YSi₂TaO₈ (I4̄m2), -2% [100] uniaxial strain / DFT-PBE / cell length c: 6.021 Å / theoretical density: 5.640 g/cm^3 / mean nearest-neighbour (NN) spacing: 1.721 Å / shortest center-to-vertex distance in the Ta coordination polyhedron: 2.069 Å / largest Ta–ligand distance in the first coordination shell: 2.203 Å / mean lateral strain ε_lat: 0.340 %
CuRhO₂ (R3̄m), under 6 GPa / DFT-PBE (remark: doubtful) / cell length c: 18.08 Å; vs experimental value: CuRhO2 (R-3m) at ambient pressure: a = 3.075, c = 17.165 Å (diffraction)
SnS₂ (I4̄2d), -1.5% biaxial strain parallel to (100) / DFT (LDA) / cell length c: 10.28 Å / theoretical density: 4.112 g/cm^3 / mean nearest-neighbour (NN) spacing: 2.393 Å / shortest center-to-vertex distance in the S coordination polyhedron: 2.392 Å / largest S–ligand distance in the first coordination shell: 2.394 Å / strain perpendicular to the (100) plane: 1.653 %; vs experimental value: unstrained SnS2 (P-3m1): density = 4.5 g/cm³ (288 to 298 K)
Cu₇Al (R3̄m), -2.4% biaxial strain parallel to (112̄0) / DFT-PBEsol / cell length c: 47.98 Å / theoretical density: 8.474 g/cm^3 / mean nearest-neighbour (NN) spacing: 2.466 Å / shortest center-to-vertex distance in the Cu coordination polyhedron: 2.456 Å / largest Cu–ligand distance in the first coordination shell: 2.650 Å / strain perpendicular to the (112̄0) plane: 2.667 %
Th₃Si₂ (P4/mbm), +1% biaxial strain parallel to (100) / DFT-r2SCAN / cell length c: 4.211 Å / theoretical density: 9.585 g/cm^3 / mean nearest-neighbour (NN) spacing: 2.880 Å / shortest center-to-vertex distance in the Th coordination polyhedron: 3.118 Å / largest Th–ligand distance in the first coordination shell: 3.588 Å / strain perpendicular to the (100) plane: -0.669 %; vs experimental value: unstrained Th3Si2 (D5a, P4/mbm): density = 9.8 g/cm³ (calculated from lattice constants, X-ray); unstrained Th3Si2 (P4/mbm): a = 7.84, c = 4.152 Å (x-ray diffraction)
Pb₂SnTiO₆ (I4/m), -2% biaxial strain parallel to (100) / DFT-PBE / cell length c: 8.001 Å / theoretical density: 8.697 g/cm^3 / mean nearest-neighbour (NN) spacing: 2.103 Å / shortest center-to-vertex distance in the Sn coordination polyhedron: 2.052 Å / largest Sn–ligand distance in the first coordination shell: 2.086 Å / strain perpendicular to the (100) plane: 1.802 %
TiWC (P3m1), +1% biaxial strain parallel to (101̄0) / DFT-r2SCAN / cell length c: 4.869 Å / theoretical density: 10.63 g/cm^3 / mean nearest-neighbour (NN) spacing: 2.118 Å / shortest center-to-vertex distance in the Ti coordination polyhedron: 2.111 Å / largest Ti–ligand distance in the first coordination shell: 2.127 Å / strain perpendicular to the (101̄0) plane: -0.698 %
14H-SiC, -1.5% biaxial strain parallel to (101̄0) / DFT-PBEsol / cell length c: 34.78 Å / theoretical density: 3.284 g/cm^3 / mean nearest-neighbour (NN) spacing: 1.870 Å / shortest center-to-vertex distance in the Si coordination polyhedron: 1.869 Å / largest Si–ligand distance in the first coordination shell: 1.885 Å / strain perpendicular to the (101̄0) plane: 0.570 %; vs experimental value: unstrained SiC (6H, P63mc): density = 3.21 g/cm³ (calculated from cell, X-ray); unstrained SiC (P3m1): a = 3.08, c = 35.277 Å (diffraction)
MgY₂Ge₂ (P4/mbm), +3% biaxial strain parallel to (100) / DFT-PBEsol / cell length c: 4.315 Å / theoretical density: 5.107 g/cm^3 / mean nearest-neighbour (NN) spacing: 2.760 Å / shortest center-to-vertex distance in the Mg coordination polyhedron: 2.804 Å / largest Mg–ligand distance in the first coordination shell: 2.933 Å / strain perpendicular to the (100) plane: -1.978 %
NaMo3Se3 (P63/m), -1.5% biaxial strain in the (11-20) plane / DFT-PBE / cell length c: 4.442 Å / theoretical density: 6.064 g/cm^3 / mean nearest-neighbour (NN) spacing: 2.728 Å / shortest center-to-vertex distance in the Na coordination polyhedron: 3.242 Å / largest Na–ligand distance in the first coordination shell: 3.695 Å / strain perpendicular to the (112̄0) plane: 1.551 %; vs experimental value: unstrained NaMo3Se3 (P63/m): c = 4.479 Å
CeLaSb₂Te₂ (P4mm), -0.5% [100] uniaxial strain / DFT-PBEsol / cell length c: 9.261 Å / theoretical density: 7.427 g/cm^3 / mean nearest-neighbour (NN) spacing: 3.147 Å / shortest center-to-vertex distance in the Ce coordination polyhedron: 3.171 Å / largest Ce–ligand distance in the first coordination shell: 3.306 Å / mean lateral strain ε_lat: 0.161 %
Fe6CoPdNi2 (P4mm), -3% uniaxial strain along [100] / DFT-PBEsol / cell length c: 17.41 Å / theoretical density: 8.989 g/cm^3 / mean nearest-neighbour (NN) spacing: 2.472 Å / shortest center-to-vertex distance in the Co coordination polyhedron: 2.402 Å / largest Co–ligand distance in the first coordination shell: 2.561 Å / mean lateral strain ε_lat: 1.571 %
ZrSSe (R3m) / PBE+D3(BJ) (remark: doubtful) / cell length c: 18.43 Å
ZrSiTe (P4/nmm), +0.5% biaxial strain parallel to (100) / PBE+D3(BJ) / cell length c: 8.961 Å / theoretical density: 6.617 g/cm^3 / mean nearest-neighbour (NN) spacing: 2.777 Å / shortest center-to-vertex distance in the Zr coordination polyhedron: 2.800 Å / largest Zr–ligand distance in the first coordination shell: 2.901 Å / strain perpendicular to the (100) plane: -0.288 %; vs experimental value: unstrained ZrSiTe (P4/nmm): a = 3.7, c = 9.51 Å; unstrained ZrSiTe (tetragonal, P4/nmm): density = 6.309 g/cm³ (X-ray density from lattice parameters)
Mn2PtNi5 (P4/mmm), -3% uniaxial strain along [100] / DFT-PBEsol / cell length c: 7.194 Å / theoretical density: 10.91 g/cm^3 / mean nearest-neighbour (NN) spacing: 2.469 Å / shortest center-to-vertex distance in the Pt coordination polyhedron: 2.517 Å / largest Pt–ligand distance in the first coordination shell: 2.602 Å / mean lateral strain ε_lat: 1.177 %
Cu2TlSe2 (I4/mmm), -1.5% uniaxial strain along [100] / DFT-r2SCAN / cell length c: 14.39 Å / theoretical density: 7.683 g/cm^3 / mean nearest-neighbour (NN) spacing: 2.638 Å / shortest center-to-vertex distance in the Se coordination polyhedron: 2.443 Å / largest Se–ligand distance in the first coordination shell: 2.453 Å / mean lateral strain ε_lat: 0.449 %; vs experimental value: unstrained Cu2TlSe2 (I4/mmm): a = 3.857, c = 14.038 Å